Computed values

Li2Hg3PbBi4 intermetallic in Pmmm, orthorhombic
functional: r2SCAN+rVV10, for the best-conducting or the mean polarisation
remark: above a zero of ε1 at 5.41 eV that is too damped to count
energy of the lowest plasmon for the best-conducting or the mean polarisation: 12.26 eV

CsLuInAsTe2 in Cmcm, orthorhombic
functional: r2SCAN+rVV10 with independent particles and r2SCAN+rVV10's gap, where absorption reaches 1 per μm
photon energy at which absorption reaches 1 per μm: 1.77 eV

Ta3O7F in Amm2, orthorhombic
functional: r2SCAN+rVV10
energy of formation: -3.10 eV per atom

Ho2O3 in C2/m
functional: r²SCAN
volume: 13.4 Å³ per atom
observed: Ho2O3 (Ia-3): volume = 14.80 Å³/atom (diffraction)

potassium tetrafluoropalladate(II) in C2/m, monoclinic
functional: rev-vdW-DF2
energy of formation: -2.27 eV per atom

alpha-boron suboxide
functional: r²SCAN
volume: 7.3 Å³ per atom
observed: volume = 7.34 Å³/atom (diffraction)

ThCr2Si2-type BaPd2As2 in I4/mmm
functional: r²SCAN
width of the clear window above the lowest plasmon: 0.00 eV
width of the hyperbolic range of photon energy: 0.00 eV
chroma C*: 10
lightness L*: 77
redness a*: -1
yellowness b*: 10

Cu3S2 in P-421m, wavelength: 633, thickness: 200
functional: PBEsol
least plasma energy over polarisations: 2.18 eV
ratio of the second-greatest to the greatest of the three principal plasma energies: 1
reflectance at 633 nm: 19 %
plasmonic quality −ε1/ε2 at 633 nm: 0.00
lightness L*: 52
redness a*: 0.00